Calculated properties

Compound  Space group  Case  Functional  Remark  Result  experiment
TiSi4C5  R3m  N substituting for C (site 4 of 5), 6.67% N  LDA  doubtful  calculated largest energy gap near the Fermi level 1.183 eV  -
HfW2MoN4  Pm  -  LDA  -  D$_{calc}$ 14.25 g cm⁻³; mean distance to the closest neighbouring atom 2.155 Å; a-axis length 4.985 Å; unit-cell edge length b 5.660 Å; lattice parameter c 5.765 Å; β (conventional cell) 90.06 °  -
BaMg4Si3  P4/mmm  -  GGA-PBE  -  DOS near E$_F$ (about ±0.4 eV) 0.172 states/eV per atom  -
Ge$_2$SeS  Pm, monoclinic  -  HSE06  doubtful: it includes the strain energy of another functional's geometry  energy of mixing ΔE$_{mix}$ (reference states: GeS and GeSe, both in space group R3m) 2.975 meV/atom  -
wurtzite zinc telluride  P6$_3$mc, hexagonal  -  GGA-PBE  doubtful: it includes the strain energy of another functional's geometry  enthalpy of formation -0.45 eV per atom  ZnTe (F-43m): formation enthalpy -119 kJ/mol, or -0.618 eV per atom (at 298 K)
AlGaP$_2$ (11$\bar{2}$0) surface  P3m1, trigonal  thickness t = 3.8 Å  PBE+D3(BJ)  -  IP 5.86 eV  -
SrCeO$_3$ (strontium cerium oxide)  P3m1, trigonal  (11$\bar{2}$0) facet, thickness t = 5.8 Å  GGA-PBE  -  surface energy 0.82 J/m²  -
Mg$_2$Si (dimagnesium silicide)  -  thin (111)-oriented layer, ca. 15 Å thick, outermost magnesium exchanged for lead  AM05  -  work function 3.27 eV  -
Ni$_6$AsP$_2$  P$\bar{6}$, hexagonal  -  r²SCAN  -  DOS near E$_F$ (about ±0.4 eV) 0.521 states/eV per atom  -
Pt$_3$S$_2$Se$_4$  P$\bar{3}$m1, trigonal  Sn$_{Pt}$ defect (next to 6 Se), site fraction 1/12  r²SCAN+rVV10  -  DOS near E$_F$ (about ±0.4 eV) 0.168 states/eV per atom  -
GaAlCl$_6$  C2, monoclinic  two-dimensional crystal, 2L  PBE+D3(BJ)  -  IP 7.84 eV  -
InBi (indium monobismuthide)  P6$_3$/mmc, hexagonal  (10$\bar{1}$0) facet, thickness t = 14.4 Å  GGA-PBEsol  -  work function 4.28 eV  -
Zn$_3$Be$_2$Se$_2$Te$_3$  Cm, monoclinic  Sb$_{Te}$ defect (site 2 of 3), site fraction 1/9  GGA-PBE  doubtful: the moment doesn't fit the electron count, so bands are partly filled on this k-mesh  calculated largest energy gap near the Fermi level 0.403 eV; calculated ε(lowest unoccupied) − ε(highest occupied) 0.000 eV  -
GeSi5N8  Pm  -  GGA-PBE  -  enthalpy of formation -0.87 eV per atom  -
Pt$_3$Mg$_2$O$_8$  R$\bar{3}$m, rhombohedral  -  GGA-PBE  -  harmonic mean of the directional hole effective masses 1.905 m₀  -
ReWSe$_4$  Cm, monoclinic  two-dimensional crystal, 2L  PBE+SOC  -  DOS near E$_F$ (about ±0.2 eV) 0.395 states/eV per atom  -
Bi$_{13}$O$_{20}$  I23, cubic  -  r²SCAN  doubtful: the average over energy may be far from the value at the Fermi level itself, and can even change the other way  DOS near E$_F$ (about ±0.4 eV) 0.085 states/eV per atom  -
Ga$_2$Al$_2$SbAs$_3$  Cmm2, orthorhombic  -  LDA  doubtful: it includes the strain energy of another functional's geometry  energy of mixing ΔE$_{mix}$ (reference states: Al$_4$SbAs$_3$ and Ga$_4$SbAs$_3$, both in space group P$\bar{4}$3m) 4.590 meV/atom  -
NbTaLi$_2$O$_6$ (11$\bar{2}$0) surface  R$\bar{3}$, rhombohedral  thickness t = 10.4 Å  HSE06@PBE  doubtful: the cells may differ in a second way, such as a distortion that only some of them made, so their differences needn't come from the stated change  calculated band gap 5.14 eV  -
AlGa$_3$InBP$_6$  P1, triclinic  -  r²SCAN+D3(BJ)-ATM  -  harmonic mean of the directional hole effective masses 0.274 m₀  -
Ge$_2$Si  I$\bar{4}$m2, tetragonal  neutral V$_{Ge}$ defect (next to 4 Si), calculated in a cell of 30 atoms  GFN1-xTB (tight binding)  -  calculated ε(lowest unoccupied) − ε(highest occupied) 0.000 eV  -
SnIn$_2$Ag$_7$Au$_2$  Amm2, orthorhombic  -  PET-MAD-S 1.6 (machine-learned potential)  -  enthalpy of formation 0.04 eV per atom  -
alpha-quartz silicon(IV) oxide (0001) surface  P3$_2$21, trigonal  thickness t = 9.2 Å  GGA-PBE  -  electron affinity (EA) 4.83 eV  SiO2 (phase not stated): electron affinity 0.9 eV
SnSi7C8  R3m  B substituting for C (site 7 of 8), 4.17% B  TPSS  -  calculated largest energy gap near the Fermi level 0.915 eV; calculated ε(lowest unoccupied) − ε(highest occupied) 0.000 eV  -